DFT results

compound	symmetry	case	measured	functional	calculated smallest direct gap [eV]
SnSe₂	-	atomically thin sheet, uniaxially strained in-plane by -1.2%, normal to a shortest lattice vector	-	WC	1.098
ordered Na₀.₇₅Li₀.₂₅S	No. 164	under biaxial strain of +2.4% in the (0001) plane, other dimensions fixed	-	HSE06@PBE	2.480
ordered Cd₀.₂₅Zn₀.₇₅S	No. 6	-	Cd0.25Zn0.75S (alloy, P63mc): band gap 3.2 eV (film, optical absorption)	GGA-PBEsol	1.679
LaYTa₂O₈	No. 3	applied [010]–[100] shear of +3%	-	vdW-DF-cx	4.105
Zr2As3PS12	Pm	-	-	GGA-PBE	1.116
ordered Hg₀.₅Zn₀.₅Te	No. 115	-0.75% [110] uniaxial strain	-	PBE+D4	0.204
TiAsCl	No. 156	biaxially strained by +2% in the (0001) plane	-	r2SCAN+rVV10	1.226
Sc2AlN3	P-3m1	-	-	HSE	3.091
1T-SnSSe	-	biaxially strained by -2.4% in the (0001) plane	-	HSE06@PBE	2.097
ilmenite-type NaBiO₃	-	-	-	HSE06@PBE	2.826
In₂GaAlSb₄	No. 160	-	-	r2SCANh	0.301
InGa₆AlN₈	No. 6	-	-	r²SCAN	1.906